First-principles data

Q: What does r²SCAN give for Ac$_4$RhIr$_2$ (C2/m)?
A: The calculated band gap with spin-orbit coupling is 0.00 eV.

Task: estimate the r²SCAN result for the 119Sn Mössbauer spectrum of LiIrSn4 (I4/mcm).
Answer: isomer shift against CaSnO3 or SnO2 (Sn) 2.13 mm/s, quadrupole splitting (Sn) 0.60 mm/s, field gradient Vzz (Sn) -6.41 ×10²¹ V/m² and field gradient's asymmetry (Sn) 0.90

Task: estimate the r²SCAN result for Mg$_5$Ag$_2$In$_2$ (Cmce).
Answer: absorption of a small sphere in water (400 to 700 nm) 7.6 μm²/μm³ and absorption of a small sphere in water (700 to 1350 nm) 1.8 μm²/μm³

Task: estimate the r²SCAN result for ScFe$_2$BC (Cmcm).
Answer: field gradient Vzz (Sc) 3.25 ×10²¹ V/m², field gradient's asymmetry (Sc) 0.09, quadrupole coupling size (Sc) 17.3 MHz, highest NQR line (Sc) 3.70 MHz, field gradient Vzz (Fe) 2.82 ×10²¹ V/m² and field gradient's asymmetry (Fe) 0.39

In experiments on Zr3Fe (Cmcm), the volume is 20.09 Å³/atom (diffraction).
Task: estimate the r²SCAN result for Zr$_3$Fe (C2/m).
Answer: volume 20.2 Å³/atom

Q: What does r²SCAN give for SrRh$_6$Sn$_3$Si (P$\bar{6}$m2)?
A: The electrons per atom (filled shells, Rh 4d) is 8.5, the band centre from the Fermi level (filled shells, Rh 4d) is -2.33 eV, the electrons per atom (filled shells, Sn 5s) is 1.4, the band centre from the Fermi level (filled shells, Sn 5s) is -7.86 eV, the electrons per atom (filled shells, Sn 5p) is 2.7 and the band centre from the Fermi level (filled shells, Sn 5p) is -3.31 eV.

Task: estimate the HSE result for La$_2$AgAuSn$_2$ (P3m1).
Answer: calculated band gap with spin-orbit coupling 0.00 eV

Task: estimate the r²SCAN result for Ba$_3$PtAu$_2$ (Cmmm).
Answer: absorption of a small sphere in water (400 to 700 nm) 18 μm²/μm³ and absorption of a small sphere in water (700 to 1350 nm) 17 μm²/μm³

Task: estimate the r²SCAN result for V$_4$Ir$_5$Ga (P4/mmm).
Answer: nearest neighbours (V–Ir) 2.63 Å and nearest neighbours (Ir–Ga) 2.65 Å

Task: estimate the r2SCAN+rVV10 result for C7H8O9PbS (P-1).
Answer: hole mass (at 7° from a) 2.8 m_e and hole mass (at 22° from [11−1]) 23 m_e

Q: What does r²SCAN give for Sc3MgPt2 (P4/mmm)?
A: The width of hyperbolic range is 0.00 eV and the mean interband ε2 from 800 to 2500 nm is 26.

Task: estimate the r²SCAN result for Ti6Co2Pd (Immm).
Answer: nearest neighbours (Ti–Co) 2.34 Å and nearest neighbours (Ti–Pd) 2.64 Å